{"compound": "Ag4Hg3Sn2Se9", "space_group": "P1, no. 1", "system": "Hg-site Zn (site 2 of 3), 1 in 6", "method": "GGA-PBEsol", "lattice constant a [Å]": 7.348, "lattice constant b [Å]": 7.364, "lattice constant c [Å]": 10.40, "mean distance from the doped site to its 4 nearest neighbours [Å]": 2.491, "change in volume per atom [%]": -1.440}
{"compound": "Ba2Pb4HfO8", "space_group": "I4/mmm, no. 139", "method": "SevenNet-0 (machine-learned potential)", "volume [Å³/atom]": 19.6}
{"compound": "RhNiZn2", "space_group": "Fm-3m", "system": "neutral Rh vacancy, 32-atom cell, from the pure elements", "method": "vdW-DF-C09", "remark": "doubtful: it includes the strain energy of another functional's geometry", "formation energy [eV]": 1.50}
{"compound": "Sc2S", "space_group": "P63mc, no. 186", "system": "neutral interstitial N, 24-atom cell, Sc-rich", "method": "SevenNet-l3i5 (machine-learned potential)", "formation energy [eV]": -4.13}
{"compound": "MoNi14Ge", "space_group": "P4/mmm, no. 123", "system": "Ni-site Pt (site 4 of 5), 1 in 28", "method": "r²SCAN", "remark": "doubtful: the average over energy may be far from the value at the Fermi level itself, and can even change the other way", "spin polarisation near the Fermi level [%]": -52.61}
{"compound": "Ge3Si13", "space_group": "P1, no. 1", "system": "neutral missing Si atom (site 2 of 7), 32-atom cell, Si-rich", "method": "GGA-PBEsol", "formation energy [eV]": 3.07}
{"compound": "In2Te3", "space_group": "P1, no. 1", "system": "In-site Zn (4-fold site), 1 in 14", "method": "LDA", "remark": "doubtful: it includes the strain energy of another functional's geometry", "substitution energy [eV]": 0.42}
{"compound": "ThBrCl", "space_group": "P21/m, no. 11", "system": "two-dimensional (2D) nanosheet, 1 layer", "method": "HSE06+D3(BJ)", "work function [eV]": 4.73}
{"compound": "thortveitite-type Co2P2O7", "system": "(1 1 0) surface, 10.0 Å film", "method": "r²SCAN+rVV10", "largest spin moment on one atom [μB]": 2.688}
{"compound": "MnRuNiGa", "space_group": "F-43m", "system": "(110) surface, 6.2 Å film", "method": "GGA-PBEsol", "net magnetic moment [μB/atom]": 0.89}
{"compound": "rock-salt YS", "space_group": "Fm-3m", "method": "r²SCAN", "volume [Å³/atom]": 21.1, "measured": "volume 20.65 Å³/atom (diffraction)"}
{"compound": "Sc5Te2", "space_group": "Cmcm, no. 63", "system": "neutral missing Te atom (site 1 of 2), 28-atom cell, Sc-rich", "method": "r²SCAN+SOC", "remark": "doubtful: it includes the strain energy of another functional's geometry", "formation energy [eV]": 1.33}
{"compound": "Li4NbFe3O12", "space_group": "P2, no. 3", "system": "neutral missing Fe atom (site 3 of 3), 40-atom cell", "method": "HSE", "remark": "not the ground state; doubtful", "calculated widest gap near the Fermi level [eV]": 0.692, "calculated gap between filled and empty levels [eV]": 0.692, "net spin moment of the cell [μB]": 10, "largest spin moment on one atom [μB]": 2.704}
{"compound": "V3W6Cr2", "system": "(110) slab, about 8 Å thick (on the ordered crystal's own axes)", "method": "GGA-PBEsol", "work function [eV]": 4.65}
{"compound": "DyCu4In", "space_group": "F-43m, no. 216", "system": "In-site Cd, 1 in 4", "method": "GGA-PBEsol", "lattice constant a [Å]": 7.123, "mean distance from the doped site to its 16 nearest neighbours [Å]": 2.975, "change in volume per atom [%]": -0.225}
{"compound": "NaSe", "space_group": "P63/mmc, no. 194", "system": "(11-20) surface, 7.0 Å film", "method": "r²SCAN", "electron affinity [eV]": 3.40}
{"compound": "CaZnCl4", "space_group": "I41/a, no. 88", "method": "GGA-PBEsol", "remark": "doubtful", "hole mass (harmonic mean over directions) [m_e]": 1.522}
{"compound": "Ru5Rh4Pt", "space_group": "Pm, no. 6", "method": "HSE", "density of states within about 0.4 eV of the Fermi level [states/eV per atom]": 0.900}
{"compound": "KBe4As3", "space_group": "P4/mmm, no. 123", "system": "neutral missing Be atom, 32-atom cell, from the pure elements", "method": "r²SCAN-L", "remark": "doubtful", "formation energy [eV]": 0.80}
{"compound": "TlCuHfS3", "space_group": "Cmcm, no. 63", "system": "Hf-site Bi, 1 in 6", "method": "HSE", "remark": "doubtful: it includes the strain energy of another functional's geometry", "substitution energy [eV]": 5.50}
{"compound": "ZnSnSb2", "space_group": "I-42d", "system": "C substituting for Sb, 1 in 16", "method": "r²SCAN", "calculated gap between filled and empty levels [eV]": 0.000}
{"compound": "Zr5C2N3", "space_group": "I4/mmm, no. 139", "system": "neutral missing N atom (site 1 of 2), 50-atom cell, from the pure elements", "method": "GGA-PBEsol", "formation energy [eV]": 3.41}
{"compound": "ScMoO2", "space_group": "R-3m, no. 166", "method": "GGA-PBEsol", "remark": "without LO-TO splitting", "highest zone-center phonon frequency [cm-1]": 643}
{"compound": "Co8Au", "space_group": "I4/mmm, no. 139", "method": "GGA-PBEsol", "lowest optical phonon at the zone centre (negative if imaginary) [cm⁻¹]": 114.7}
{"compound": "rock-salt AlN", "system": "Al-site Mn, 1 in 16", "method": "r²SCAN+rVV10", "net spin moment of the cell [μB]": 4, "largest spin moment on one atom [μB]": 3.510}
{"compound": "Hf3ZrS5Te3", "space_group": "P3m1, no. 156", "system": "Te-site Sb (site 3 of 3), 1 in 12", "method": "r²SCAN", "density of states within about 0.4 eV of the Fermi level [states/eV per atom]": 0.190}
{"compound": "W2Mo2RuRhCo10", "space_group": "Imm2, no. 44", "method": "GGA-PBEsol", "density of states within about 0.4 eV of the Fermi level [states/eV per atom]": 0.878, "spin polarisation near the Fermi level [%]": -1.52, "largest spin moment on one atom [μB]": 0.390, "energy of mixing from WMoRhCo5 and WMoRuCo5 in the Amm2 structure [meV/atom]": 0.472}
{"compound": "Mo2CoNiSi2", "space_group": "R3m, no. 160", "system": "(11-20) surface, 3.9 Å film", "method": "HSE", "calculated band gap [eV]": 0.00}
{"compound": "Ca2N2I", "space_group": "C2/c, no. 15", "method": "r²SCAN", "shortest distance between two atoms [Å]": 1.325}
{"compound": "anti-K2NiF4-type K4OBr2", "system": "neutral missing O atom, 35-atom cell, from the pure elements", "method": "r²SCAN", "formation energy [eV]": 4.96}
{"compound": "Ir5InAl4", "space_group": "P4/mmm", "system": "(110) surface, 8.4 Å film", "method": "HSE", "remark": "doubtful: it includes the strain energy of another functional's geometry", "surface energy [J/m2]": 2.22}
{"compound": "Mg6Pd2Cu", "space_group": "P-3m1", "method": "PET-MAD-S 1.6 (machine-learned potential)", "volume [Å³/atom]": 17.4}